Simulation summary

AuCdP [P63/mmc], using the CaAuP cell parameters / TM / density of states within about 0.2 eV of the Fermi level 0.307 states/eV per atom
FeCoPdNi [P2/m], +0.5% biaxial strain in the (001) plane / PBEsol / net moment 1.4 μB/atom; vs measured: unstrained Fe0.25Co0.25Ni0.25Pd0.25 (alloy, Fm-3m): saturation moment per atom = 1.478 μB (magnetization isotherm at 50 K)